Computed values

- RhZn7 (Fm-3m): r2SCAN elastic constant (C11) 155 GPa, elastic constant (C12) 108 GPa, elastic constant (C44) 69.7 GPa
- Ag7PSe6 (P213): HSE06 calculated least direct gap 1.36 eV, calculated band gap with spin-orbit coupling 1.31 eV
- Nb5Co (Cmmm): r2SCAN absorption of a small sphere in water (400 to 700 nm) 12 μm²/μm³, absorption of a small sphere in water (700 to 1350 nm) 3.4 μm²/μm³
- Cu5O2(SeO3)2Cl2 (P21/c): r2SCAN energy above hull 0.0 meV/atom, cohesive energy 3.73 eV/atom, density 4.62 g/cm³
- KAuTe3 (C2/c): r2SCAN+rVV10 distance to the next valence band 0.44 eV
- Ba5Mg4Zn4 (I4/m): r2SCAN reflectance (450 nm) 55 %, reflectance (550 nm) 55 %, reflectance (633 nm) 62 %, reflectance (650 nm) 63 %
- Cu2Au3Zn2 (C2/m): r2SCAN permittivity at 633 nm (ε1) -17, permittivity at 633 nm (ε2) 9.7
- BaNb(PO4)2 (C2/m): r2SCAN largest spin moment within a sphere 0.46 μB
- Hf4SnC2S (P-6m2): r2SCAN volume 16.1 Å³/atom
- Rb5Nb3OF18 (I4cm): r2SCAN mean Bader basin volume (Rb) 25.7 Å³, mean Bader basin volume (Nb) 8.6 Å³, mean Bader basin volume (O) 16.3 Å³, mean Bader basin volume (F) 15.9 Å³
- Ta4RuC2 (Cmcm): r2SCAN nearest neighbours (Ta–C) 2.18 Å, nearest neighbours (Ta–Ru) 2.56 Å
- Ru4GaAl3 (Pmmm): r2SCAN interband ε2 (3 eV) 12, interband ε2 (5 eV) 5.7
- BiBeF5 (C2/c): HSE06 calculated band gap 5.77 eV
- Ca2Ni4PtAs3 (P-4m2): r2SCAN unscreened plasma energy of free electrons 4.04 eV, least unscreened plasma energy over polarisations 2.64 eV, lowest plasmon 15.64 eV, plasmonic quality −ε1/ε2 at 633 nm 0.38, sunlight absorbed by an opaque piece 41 %, daylight through a 10 nm film 34 %
- K2Mg(CO3)2·4H2O (P21/c): r2SCAN+rVV10 quadrupole coupling size (Mg) 2.52 MHz, highest NQR line (Mg) 0.723 MHz, field gradient Vzz (C) 3.04 ×10²¹ V/m², field gradient's asymmetry (C) 0.09
- C6H10INO2 (P-1): r2SCAN+rVV10 elastic constant (C24) -1.4 GPa, elastic constant (C25) -0.6 GPa, elastic constant (C26) 0.8 GPa, elastic constant (C34) -2.0 GPa, elastic constant (C35) 2.7 GPa, elastic constant (C36) -0.4 GPa
- KOsF8 (P4/nmm): HSE06 calculated band gap 2.87 eV
- C4H10I3NOPb (P212121): r2SCAN+rVV10 electron density of states mass 3.2 m_e, effective density of conduction states at 300 K 1.4e+20 per cm³, distance to the next conduction band 0.00 eV, hole mass 1.7 m_e, hole density of states mass 5.0 m_e, effective density of valence states at 300 K 2.8e+20 per cm³
- NiPdF6 (R-3): HSE06 sizes of the largest moments within atomic spheres (Ni) 1.75 μB
- zeta-FeZn13: r2SCAN width of hyperbolic range 0.00 eV, mean interband ε2 from 800 to 2500 nm 49
- MoO3 (Cmcm): HSE06 calculated least direct gap 2.83 eV, calculated band gap with spin-orbit coupling 2.74 eV [experimental value: MoO3 (Pnma): band gap = 2.8 eV (powder, diffuse reflectance); MoO3 (orthorhombic alpha-MoO3, Pnma): smallest direct gap = 3.2 eV (nanostructure, diffuse reflectance spectroscopy)]
- Ba2CaReO6 (P-1): HSE06 calculated band gap 1.23 eV
- C10H12Cu2N10O2 (P21/c): r2SCAN+rVV10 volume 9.8 Å³/atom
- SrCoP (P4/nmm): r2SCAN+rVV10 mean Bader basin volume (Sr) 27.7 Å³, mean Bader basin volume (Co) 11.7 Å³, mean Bader basin volume (P) 25.6 Å³